DFT results

We ran MACE-MPA-0 (machine-learned potential) on Ir4GeSi3 in R3 and found that its isotropic shear modulus μ (Hill approximation) is 94.41 GPa, its Young's modulus (Voigt–Reuss–Hill average) is 253.9 GPa, its C11 is 410.2 GPa, its C12 is 206.2 GPa, its C13 is 203.2 GPa and its C33 is 403.5 GPa.

We ran DFT (PBE) on GeSi2V5 in I4/mcm, No. 140 and found that its mean atomic volume is 13.5 Å3/atom.

When AsGaInN in P3m1, No. 156 is calculated with SCAN, the electronic density of states near the Fermi level (within about 0.2 eV) is 0.301 states/eV per atom and the average vF is 4.682 10⁵ m/s.

We ran DFT (PBE) on HfTiN2 in Pmmn (-3% biaxial strain in the (001) plane, other dimensions held) (remark: without LO-TO splitting) and found that its ω_max(Γ) is 622 cm-1.

We ran r2SCAN meta-GGA on AsGaS2Te in Imm2, No. 44 and found that its ΔHf is -0.18 eV atom⁻¹.

When NbWCN in Pmn21 is calculated with optB86b-vdW (remark: doubtful: it includes the strain energy of another functional's geometry), the energy per atom referenced to the Cm atomic arrangement is -11.14 meV/atom.

When Ta2Nb4C3 in P-3m1 is calculated with SevenNet-l3i5 (machine-learned potential), the mean atomic volume is 14.3 Å3/atom.

We ran rVV10 on Au5HI4 in I4/mmm, No. 139 (remark: without LO-TO splitting) and found that its ω_max(Γ) is 132 cm-1.

We ran MACE-MPA-0+D3(BJ) (machine-learned potential) on O5STi in Pnma, No. 62 (at 3 GPa) and found that its mean atomic volume is 13.5 Å3/atom. In the lab, O5STi (Pnma) at ambient pressure shows a volume of 12.95 Å³/atom (298 K, diffraction).

When NbSe5Ta in Cm, No. 8 is calculated with AM05, the calculated direct gap Eg,dir is 0.662 eV.

When AlAs3Ga2 in P3m1, No. 156 is calculated with PBE0, the calculated direct gap Eg,dir is 2.125 eV.

We ran DFT (PBE) on spinel zinc thiochromite in Fd-3m, No. 227 and found that its largest local spin magnetic moment μ_spin is 2.722 μB.

We ran MACE-MPA-0 (machine-learned potential) on Sr2Pb2As3Cl3 in Cm (remark: without LO-TO splitting) and found that its ω_max(Γ) is 197 cm-1.

We ran WC on defect chalcopyrite Al2CdTe4 and found that its calculated direct gap Eg,dir is 1.577 eV.

When O6SnSr2Ti in P4/mmm, No. 123 is calculated with DFT (PBE), the ρ is 5.576 g/cc, the average nearest-neighbor distance is 2.144 angstrom, the lattice parameter a is 4.031 angstrom, the unit-cell edge length c is 8.024 angstrom and the average distance from the Sr site to its 12 nearest neighbors is 2.846 angstrom.

We ran optB88-vdW on face-centered cubic magnesium metal and found that its elastic Debye temperature θD is 364.7 K. When Mg (P63/mmc) is measured, the Debye temperature is 400 K (compiled low-temperature limit).